Task: estimate the optB88-vdW result for NbTiO$_4$ (Cmmm, orthorhombic).
Answer: density of states at the Fermi level 0.644 states/eV per atom

Task: estimate the r2SCAN result for D022 NbPd3 (I4/mmm).
Answer: volume 15 Å³/atom
As measured, NbPd3 (I4/mmm) has a volume of 15.01 Å³/atom (diffraction).

Task: estimate the r2SCAN result for ThSi (P63/mmc) (+3% uniaxial strain along [0001], other dimensions held).
Answer: density of states within about 0.2 eV of the Fermi level 0.164 states/eV per atom, mean Fermi velocity 3.366 10⁵ m/s, energy relative to the unstrained cell 16.52 meV/atom and uniaxial stress, positive in tension 4.961 GPa

Task: estimate the PBEsol result for ordered In$_{0.5}$Al$_{0.5}$N (P3m1, trigonal) (biaxially strained by +0.5% in the (0001) plane) (remark: doubtful).
Answer: static permittivity 11